DFT results

When BiYCaSrO₆ (P1̄, No. 2) (gap: HSE06) is calculated with the Bethe-Salpeter equation (on r2SCAN's bands), the binding energy of the lowest singlet exciton by the Bethe-Salpeter equation is 0.974 eV, the height of the first bright exciton above the lowest singlet is 426 meV, the separation of the lowest singlet from the first that isn't dark is 314 meV, the total oscillator strength of the first bright exciton is 0.18 per nm³, the best-polarised oscillator strength of the first bright exciton is 0.5 per nm³ and the height of the lowest singlet exciton above the lowest triplet is 258.4 meV.
When zircon-type HfSiO₄ is calculated with the Bethe-Salpeter equation (on r2SCAN's bands), the binding energy of the lowest singlet exciton by the Bethe-Salpeter equation is 1.204 eV, the height of the lowest singlet exciton above the lowest triplet is 125.9 meV and the separation of the lowest singlet from the first that isn't dark is 0.000 meV.
We ran the Bethe-Salpeter equation (on r2SCAN's bands) on MgNa₆O₄ (P6₃mc, No. 186) and found that its binding energy of the lowest singlet exciton by the Bethe-Salpeter equation is 0.718 eV, its best-polarised oscillator strength of the first bright exciton is 3.3 per nm³, its total oscillator strength of the first bright exciton is 1.09 per nm³, its separation of the lowest singlet from the first that isn't dark is 10 meV and its height of the first bright exciton above the lowest singlet is 10 meV.
We ran the Bethe-Salpeter equation (on r2SCAN's bands) on ordered Cs₀.₅Li₀.₅Br₀.₅Cl₀.₅ (P4/nmm, No. 129) and found that its binding energy of the lowest singlet exciton by the Bethe-Salpeter equation is 0.895 eV, its height of the first bright exciton above the lowest singlet is 0.000 meV, its separation of the lowest singlet from the first that isn't dark is 0.000 meV, its total oscillator strength of the first bright exciton is 6.92 per nm³, its best-polarised oscillator strength of the first bright exciton is 10.38 per nm³ and its height of the lowest singlet exciton above the lowest triplet is 267.7 meV.
We ran the Bethe-Salpeter equation (on r2SCAN's bands) on Sn₃Sr₂BaO₉ (C2, No. 5) and found that its binding energy of the lowest singlet exciton by the Bethe-Salpeter equation is 0.244 eV.
When double perovskite InBa₂SbO₆ is calculated with the Bethe-Salpeter equation (on r2SCAN's bands), the binding energy of the lowest singlet exciton by the Bethe-Salpeter equation is 0.160 eV, the height of the lowest singlet exciton above the lowest triplet is 9.7 meV and the separation of the lowest singlet from the first that isn't dark is 160 meV.
When LiNbO3-type TiMgO₃ (gap: G0W0) is calculated with the Bethe-Salpeter equation (on r2SCAN's bands), the binding energy of the lowest singlet exciton by the Bethe-Salpeter equation is 1.077 eV, the separation of the first bright exciton from the lowest singlet is 78 meV, the separation of the lowest singlet from the first that isn't dark is 46 meV, the total oscillator strength of the first bright exciton is 0.203 per nm³, the best-polarised oscillator strength of the first bright exciton is 0.3 per nm³ and the height of the lowest singlet exciton above the lowest triplet is 239.2 meV.
We ran the Bethe-Salpeter equation (on r2SCAN's bands) on Zr₂Cd₃O₇ (Cmc2₁, No. 36) and found that its binding energy of the lowest singlet exciton by the Bethe-Salpeter equation is 0.216 eV, its height of the lowest singlet exciton above the lowest triplet is 20.1 meV, its separation of the lowest singlet from the first that isn't dark is 109 meV and its height of the first bright exciton above the lowest singlet is 139 meV.
We ran the Bethe-Salpeter equation (on r2SCAN's bands) on Ca3MgSe4 (P4/mmm) and found that its binding energy of the lowest singlet exciton by the Bethe-Salpeter equation is 0.156 eV and its separation of the lowest singlet from the first that isn't dark is 0.000 meV.
When cristobalite-type BPO₄ is calculated with the Bethe-Salpeter equation (on r2SCAN's bands), the binding energy of the lowest singlet exciton by the Bethe-Salpeter equation is 1.434 eV, the height of the lowest singlet exciton above the lowest triplet is 512.4 meV, the best-polarised oscillator strength of the first bright exciton is 16.1 per nm³, the total oscillator strength of the first bright exciton is 10.73 per nm³, the separation of the lowest singlet from the first that isn't dark is 0.000 meV and the height of the first bright exciton above the lowest singlet is 584 meV.
When cubic Pm₂O₃ is calculated with the Bethe-Salpeter equation (on r2SCAN's bands), the binding energy of the lowest singlet exciton by the Bethe-Salpeter equation is 0.466 eV, the height of the lowest singlet exciton above the lowest triplet is 56.3 meV, the best-polarised oscillator strength of the first bright exciton is 0.4 per nm³, the total oscillator strength of the first bright exciton is 0.40 per nm³, the separation of the lowest singlet from the first that isn't dark is 15 meV and the height of the first bright exciton above the lowest singlet is 15 meV.
We ran the Bethe-Salpeter equation (on r2SCAN's bands) on K₂TiAs₂O₈ (P3̄, No. 147) and found that its binding energy of the lowest singlet exciton by the Bethe-Salpeter equation is 1.616 eV, its height of the first bright exciton above the lowest singlet is 115 meV, its separation of the lowest singlet from the first that isn't dark is 115 meV, its total oscillator strength of the first bright exciton is 0.15 per nm³, its best-polarised oscillator strength of the first bright exciton is 0.2 per nm³ and its height of the lowest singlet exciton above the lowest triplet is 175.7 meV.
We ran the Bethe-Salpeter equation (on r2SCAN's bands) on Sr2MgH6 (P-3m1) and found that its binding energy of the lowest singlet exciton by the Bethe-Salpeter equation is 0.310 eV, its best-polarised oscillator strength of the first bright exciton is 9.2 per nm³, its total oscillator strength of the first bright exciton is 3.08 per nm³, its separation of the lowest singlet from the first that isn't dark is 162 meV and its height of the first bright exciton above the lowest singlet is 162 meV.
When ZrMgO₃ (R3̄, No. 148) (gap: G0W0) is calculated with the Bethe-Salpeter equation (on r2SCAN's bands), the binding energy of the lowest singlet exciton by the Bethe-Salpeter equation is 1.074 eV, the height of the first bright exciton above the lowest singlet is 4 meV, the separation of the lowest singlet from the first that isn't dark is 4 meV, the total oscillator strength of the first bright exciton is 0.20 per nm³, the best-polarised oscillator strength of the first bright exciton is 0.6 per nm³ and the height of the lowest singlet exciton above the lowest triplet is 193.1 meV.
When alpha-Al₂O₃ (R3̄c, No. 167) is calculated with the Bethe-Salpeter equation (on r2SCAN's bands), the binding energy of the lowest singlet exciton by the Bethe-Salpeter equation is 0.513 eV, the height of the lowest singlet exciton above the lowest triplet is 101.2 meV, the best-polarised oscillator strength of the first bright exciton is 7.3 per nm³, the total oscillator strength of the first bright exciton is 2.45 per nm³, the separation of the lowest singlet from the first that isn't dark is 0.000 meV and the height of the first bright exciton above the lowest singlet is 0.000 meV. When Al2O3 (R-3c) is measured, the exciton binding is 0.13 eV (from a model of the critical points, by vacuum ultraviolet spectroscopy).
When HgCrO4 (Cmcm) is calculated with the Bethe-Salpeter equation (on r2SCAN's bands), the binding energy of the lowest singlet exciton by the Bethe-Salpeter equation is 0.509 eV, the height of the lowest singlet exciton above the lowest triplet is 308.2 meV, the best-polarised oscillator strength of the first bright exciton is 0.6 per nm³, the total oscillator strength of the first bright exciton is 0.20 per nm³, the separation of the lowest singlet from the first that isn't dark is 113 meV and the height of the first bright exciton above the lowest singlet is 113 meV.
When K₂TeO₄ (P2₁/c, No. 14) is calculated with the Bethe-Salpeter equation (on r2SCAN's bands), the binding energy of the lowest singlet exciton by the Bethe-Salpeter equation is 1.381 eV, the height of the lowest singlet exciton above the lowest triplet is 247.4 meV, the separation of the lowest singlet from the first that isn't dark is 8 meV and the height of the first bright exciton above the lowest singlet is 705 meV.
We ran the Bethe-Salpeter equation (on r2SCAN's bands) on SiS₂ (P4₂/nmc, No. 137) and found that its binding energy of the lowest singlet exciton by the Bethe-Salpeter equation is 0.284 eV and its separation of the lowest singlet from the first that isn't dark is 82 meV.
We ran the Bethe-Salpeter equation (on r2SCAN's bands) on perovskite CoTmO₃ and found that its binding energy of the lowest singlet exciton by the Bethe-Salpeter equation is 0.662 eV, its height of the lowest singlet exciton above the lowest triplet is 510.6 meV and its separation of the lowest singlet from the first that isn't dark is 587 meV.
We ran the Bethe-Salpeter equation (on r2SCAN's bands) on Nb₂Bi₂BaO₉ (I4/mmm, No. 139) and found that its binding energy of the lowest singlet exciton by the Bethe-Salpeter equation is 0.211 eV and its separation of the lowest singlet from the first that isn't dark is 0.000 meV.
When Ga₄Ba₃O₉ (P1̄, No. 2) is calculated with the Bethe-Salpeter equation (on r2SCAN's bands), the binding energy of the lowest singlet exciton by the Bethe-Salpeter equation is 0.517 eV, the height of the lowest singlet exciton above the lowest triplet is 58.1 meV, the best-polarised oscillator strength of the first bright exciton is 0.7 per nm³, the total oscillator strength of the first bright exciton is 0.243 per nm³, the separation of the lowest singlet from the first that isn't dark is 114 meV and the height of the first bright exciton above the lowest singlet is 114 meV.
When TaLiO₂ (P6₃/mmc, No. 194) is calculated with the Bethe-Salpeter equation (on r2SCAN's bands), the binding energy of the lowest singlet exciton by the Bethe-Salpeter equation is 0.197 eV, the height of the lowest singlet exciton above the lowest triplet is 65.4 meV, the best-polarised oscillator strength of the first bright exciton is 3.0 per nm³, the total oscillator strength of the first bright exciton is 2.03 per nm³, the separation of the lowest singlet from the first that isn't dark is 0.000 meV and the height of the first bright exciton above the lowest singlet is 0.000 meV.
When N₂H₈HgCl₄ (Cmce, No. 64) is calculated with the Bethe-Salpeter equation (on r2SCAN's bands), the binding energy of the lowest singlet exciton by the Bethe-Salpeter equation is 0.880 eV, the height of the first bright exciton above the lowest singlet is 795 meV, the separation of the lowest singlet from the first that isn't dark is 795 meV, the total oscillator strength of the first bright exciton is 1.08 per nm³, the best-polarised oscillator strength of the first bright exciton is 3.25 per nm³ and the height of the lowest singlet exciton above the lowest triplet is 386.4 meV.
We ran the Bethe-Salpeter equation (on r2SCAN's bands) on TiAg₂TeO₆ (R3, No. 146) and found that its binding energy of the lowest singlet exciton by the Bethe-Salpeter equation is 0.266 eV and its separation of the lowest singlet from the first that isn't dark is 0.000 meV.
We ran the Bethe-Salpeter equation (on r2SCAN's bands) on Sc₂S₂O₁₂Se (Pc, No. 7) and found that its binding energy of the lowest singlet exciton by the Bethe-Salpeter equation is 1.655 eV, its height of the lowest singlet exciton above the lowest triplet is 313.8 meV and its separation of the lowest singlet from the first that isn't dark is 41 meV.
When Hf₂Y₂O₅Se₂ (I4/mmm, No. 139) is calculated with the Bethe-Salpeter equation (on r2SCAN's bands), the binding energy of the lowest singlet exciton by the Bethe-Salpeter equation is 0.213 eV.
We ran the Bethe-Salpeter equation (on r2SCAN's bands) on Ti₂P₂O₁₂S (Pc, No. 7) and found that its binding energy of the lowest singlet exciton by the Bethe-Salpeter equation is 1.430 eV, its height of the lowest singlet exciton above the lowest triplet is 72.6 meV and its separation of the lowest singlet from the first that isn't dark is 0.000 meV.
We ran the Bethe-Salpeter equation (on r2SCAN's bands) on tetragonal BaTiO3 (P4mm) and found that its binding energy of the lowest singlet exciton by the Bethe-Salpeter equation is 0.302 eV, its height of the lowest singlet exciton above the lowest triplet is 20.7 meV, its best-polarised oscillator strength of the first bright exciton is 2.5 per nm³, its total oscillator strength of the first bright exciton is 1.70 per nm³, its separation of the lowest singlet from the first that isn't dark is 0.000 meV and its height of the first bright exciton above the lowest singlet is 0.000 meV.
We ran the Bethe-Salpeter equation (on r2SCAN's bands) on Dy2ZnS4 (Pnma) and found that its binding energy of the lowest singlet exciton by the Bethe-Salpeter equation is 0.174 eV and its separation of the lowest singlet from the first that isn't dark is 0.000 meV.
When Sc₄Ba₃O₉ (R3̄m, No. 166) is calculated with the Bethe-Salpeter equation (on r2SCAN's bands), the binding energy of the lowest singlet exciton by the Bethe-Salpeter equation is 0.786 eV, the height of the lowest singlet exciton above the lowest triplet is 76.9 meV, the best-polarised oscillator strength of the first bright exciton is 2.3 per nm³, the total oscillator strength of the first bright exciton is 0.77 per nm³, the separation of the lowest singlet from the first that isn't dark is 166 meV and the height of the first bright exciton above the lowest singlet is 286 meV.
When rock-salt BaO (Fm-3m) is calculated with the Bethe-Salpeter equation (on r2SCAN's bands), the binding energy of the lowest singlet exciton by the Bethe-Salpeter equation is 0.350 eV, the height of the lowest singlet exciton above the lowest triplet is 18.6 meV, the best-polarised oscillator strength of the first bright exciton is 1.4 per nm³, the total oscillator strength of the first bright exciton is 1.38 per nm³, the separation of the lowest singlet from the first that isn't dark is 222 meV and the height of the first bright exciton above the lowest singlet is 222 meV. In the lab, it shows an exciton binding energy of 56 meV.
We ran the Bethe-Salpeter equation (on r2SCAN's bands) on Ti₂BaO₅ (C2, No. 5) and found that its binding energy of the lowest singlet exciton by the Bethe-Salpeter equation is 0.841 eV, its height of the lowest singlet exciton above the lowest triplet is 18.9 meV, its separation of the lowest singlet from the first that isn't dark is 310 meV and its height of the first bright exciton above the lowest singlet is 587 meV.